Pb5CdSe3Te3 (P3m1) by GFN1-xTB (tight binding) -> V/N 27.9 Å3/atom
RbClF6 (R-3m) by optB88-vdW -> V/N 15.3 Å3/atom
HfZrS3Te (Cm), +0.75% (100) biaxial strain by r²SCAN+D3(BJ) -> V/N 25.5 Å3/atom
MgCdZn5S7 (R3m) by HSE06 -> V/N 21.1 Å3/atom
LaPtGe2As (I4mm) by HSE06 -> V/N 20.4 Å3/atom
Pb6HgSe7 (I4/mmm) by r2SCAN -> V/N 28.8 Å3/atom
zirconium monoarsenide (P63/mmc), starting from the NiAs-type structure by LDA -> V/N 19.8 Å3/atom
GaAl5N4P2 (P3m1) by PET-MAD-S 1.6 (machine-learned potential) -> V/N 13.2 Å3/atom
RbScZnBrCl5 (P1) by HSE06 -> V/N 30.7 Å3/atom
Ta3CuAl2 (Pm) by PBEsol -> V/N 16.2 Å3/atom
Mg3NF3 (Pm-3m) by PBEsol -> V/N 10.7 Å3/atom [measured: volume 10.71 Å³/atom (diffraction)]
Ta3Ag (Pm-3n) by EAM (force field) -> V/N 18.7 Å3/atom
Ag2ZnSiTe4 (I-42m) by PET-OMat-S (machine-learned potential) -> V/N 30.9 Å3/atom
In5Al2P4As3 (R3m) by r2SCAN -> V/N 25.3 Å3/atom
FrScO2 (I-42d) by r²SCAN0 -> V/N 21.3 Å3/atom
Sr5CaAg4Zn2 (C2/m) by r²SCAN+D4 -> V/N 28.4 Å3/atom